2H delafossite CoAgO2, (0001) in-plane biaxial strain of +1.5% by PBE+U => average volume per atom 11.4 Å³ per atom
monoclinic ZrS2 in P2_1/c, #14, (010) in-plane biaxial strain of -1.6% by PBE0@PBE => calculated electronic band gap 2.07 eV [experiment: unstrained ZrS2 (P-3m1): band gap = 1.82 eV]
tetragonal Fe2EuPAs in I4mm, #107, ε_[100] = -1.6%, uniaxial by r²SCAN+rVV10 => net spin moment 2.06 μ_B/atom
hexagonal NbSeTe in P-6m2, #187 by GGA-PBE => density of states N(E) averaged over approximately EF ± 0.2 eV 1.015 states/eV per atom
tetragonal AgLiO in I4/mmm, #139, initially I4/mmm by HSEsol => calculated minimum vertical band gap 2.902 eV
monoclinic AlBN2 in C2/m, #12, at a pressure of 1.5 GPa by rev-vdW-DF2 => cell parameter a 12.82 Å, b 2.746 Å, cell length c 5.011 Å, ρ 2.631 g/cc, average nearest-neighbor distance 1.535 Å, shortest center-to-vertex distance in the N coordination polyhedron 1.419 Å
rhombohedral Sb2Te3 in R-3m, #166, ε_[11-20] = +1.5%, uniaxial by PET-OMat-S+D3(BJ) (machine-learned potential) => frequency of the lowest Γ-point optical mode (negative values denote imaginary frequencies) 50.16 1/cm
trigonal GeSSe in P3m1, #156 by DFT-LDA => bulk modulus B 47 GPa
monoclinic Ni4Fe3 in C2/m, #12, (100) in-plane biaxial strain of -2% by WC => net spin moment 1.50 μ_B/atom
tetragonal Al3GaS4 in I-42m, #121, at a pressure of 5 GPa by GGA-PBEsol => average volume per atom 17.5 Å³ per atom
tetragonal Ni3Co3FeMn in P4mm, #99 by GGA-PBEsol => net spin moment 1.52 μ_B/atom
orthorhombic Zn3PAs in Cmme, #67 by AM05 => average volume per atom 19.1 Å³ per atom
trigonal NiFeO2 in P3m1, #156 by GGA-PBE => cell parameter a 3.010 Å, cell length c 14.74 Å, ρ 6.311 g/cc, average nearest-neighbor distance 2.118 Å
demicheleite-(Cl) (BiSCl), ε_[001] = +1.5%, uniaxial by PBE+D3(BJ) => longest S–X distance (X = first-shell neighbor) 2.715 Å, ⟨ε⊥⟩ -0.512 %
cubic ZrSnO3 in Pm-3m, #221 by PET-OMat-S (machine-learned potential) => average volume per atom 14.5 Å³ per atom
rhombohedral BiAgSe2 by HSE03 => calculated electronic band gap 0.50 eV [experiment: BiAgSe2 (P-3m1): band gap = 0.6 eV (at an unstated temperature)]
TiTaNbRu3 in Amm2, -2.4% biaxial strain in the (010) plane by r²SCAN => average volume per atom 15.0 Å³ per atom
orthorhombic SnGeO4 in Cmmm, #65, (001) in-plane biaxial strain of +1% by GGA-PBEsol => frequency of the lowest Γ-point optical mode (negative values denote imaginary frequencies) 122.4 1/cm
trigonal Nb3Ta2Ti3C4 in P3m1, #156, (0001) in-plane biaxial strain of +2.4% by PET-OMAD-S (machine-learned potential) => average volume per atom 13.8 Å³ per atom
trigonal CuNa2ClBr2 in P3m1, #156 by HSE03 => calculated minimum vertical band gap 3.160 eV
hexagonal MoWSe4 in P-6m2, #187, (0001) in-plane biaxial strain of +1.5% by PBE+D3(BJ) => directionally averaged hole effective mass (harmonic mean) 0.799 m0, strain energy 5.920 meV per atom, mean in-plane stress σ∥ (positive = tensile) 3.219 GPa
NaLiSn4As4 in P2/m, -1.6% biaxial strain in the (001) plane by PET-OMAD-S (machine-learned potential) => strain energy 4.120 meV per atom, mean in-plane stress σ∥ (positive = tensile) -1.771 GPa
trigonal NiMnAsBr in P3m1, #156, at a pressure of 16 GPa by GGA-PBEsol => density of states N(E) averaged over approximately EF ± 0.2 eV 0.602 states/eV per atom, Fermi-surface average of vF 2.454 10⁵ m/s, spin polarization near the Fermi level -11.48 %, maximum spin magnetic moment on a single atom 2.697 μ_B
LiBiCr4O8 in I-4m2 by SevenNet-l3i5 (machine-learned potential) (remark: doubtful; without LO-TO splitting) => maximum zone-center phonon frequency (no LO-TO splitting) 617 1/cm